Computed values

Within PET-OMat-S (machine-learned potential), SnCoIrSc (F-43m, cubic) (remark: without LO-TO splitting) is found to have a maximum zone-center phonon frequency (no LO-TO splitting) of 247 cm⁻¹. Au2AsPS8 (P-4, tetragonal) was studied in MN12-SX, where its calculated band gap E_g equals 1.56 eV. When Bi2Sr2O2Se3 (P21/c) at ambient pressure is measured, the volume is 24.33 Å³/atom (295 K, diffraction). Bi2Sr2O2Se3 (C2/m, monoclinic) (P = 2 GPa) was studied in HSE06 hybrid DFT, where its cell volume per atom equals 23.7 A^3/atom. AgPd4Mn (P-1, triclinic) (cell parameters taken from MnPd4Cu) was studied in GGA-PBEsol, where its average nearest-neighbor distance equals 2.652 Å and its average nearest-neighbor distance at the 12-coordinate Ag site equals 2.709 Å. In experiments on PbTiO3 (P4mm), the volume is 12.66 Å³/atom (90 K, diffraction). cubic lead(II) titanate (Pm-3m, cubic) was studied in TPSS, where its cell volume per atom equals 12.2 A^3/atom. Ti3Nb3Ge4 (Amm2) (+2% biaxial strain in the (001) plane) was studied in DFT-LDA, where its DOS near E_F (about ±0.2 eV) equals 0.424 states/eV per atom. Se (Pm-3m) was studied in DFT-LDA, where its DOS near E_F (about ±0.2 eV) equals 0.509 states/eV per atom and its Fermi velocity averaged over the Fermi surface equals 15.71 10⁵ m/s. Within r2SCAN+rVV10, Ta2WSe6 (P-6m2, hexagonal) is found to have a cell volume per atom of 22.4 A^3/atom.